Benchmark for scheelite-type YVO4 (I41/a)

Lattice constant a
- calculated, GGA-PBEsol: 5.009 Å
- calculated, r²SCAN: 5.034 Å
- calculated, GGA-PBE: 5.066 Å
- calculated, HSE: 5.015 Å
- measured: 5.032 Å (powder, synchrotron X-ray diffraction)
- measured: 5.04 Å (powder, X-ray diffraction)

Highest zone-center phonon (calculated without LO-TO splitting)
- calculated, r²SCAN+D3(BJ): 852.5 cm⁻¹
- calculated, r²SCAN+rVV10: 852 cm⁻¹
- calculated, r²SCAN: 847.4 cm⁻¹
- calculated, AM05: 831.2 cm⁻¹
- calculated, HSE: 875.9 cm⁻¹
- calculated, HSEsol: 888.7 cm⁻¹
- calculated, GGA-PBEsol: 831.5 cm⁻¹
- calculated, PET-OMAD-S (machine-learned potential): 818.4 cm⁻¹
- calculated, SG4: 827.8 cm⁻¹
- calculated, SevenNet-0 (machine-learned potential): 787.8 cm⁻¹
- measured: 829 cm⁻¹ (Raman)
- measured: 828 cm⁻¹ (Raman scattering)

Bulk modulus
- calculated, the RPA on the bulk modulus (on r²SCAN's orbitals): 157 GPa
- calculated, r²SCAN: 155 GPa
- calculated, r²SCAN+U: 155 GPa
- calculated, PET-OMAD-S (machine-learned potential): 150.2 GPa
- calculated, r²SCAN+rVV10: 160 GPa
- calculated, PET-MAD-S 1.6 (machine-learned potential): 148.5 GPa
- calculated, GGA-PBEsol: 153.9 GPa
- measured: 138 GPa (powder, high-pressure XRD)

Lattice constant c
- calculated, GGA-PBE: 11.3 Å
- calculated, GGA-PBEsol: 11.13 Å
- calculated, HSE: 11.2 Å
- calculated, r²SCAN: 11.2 Å
- measured: 11.24 Å (powder, X-ray diffraction)
- measured: 11.233 Å (powder, synchrotron X-ray diffraction)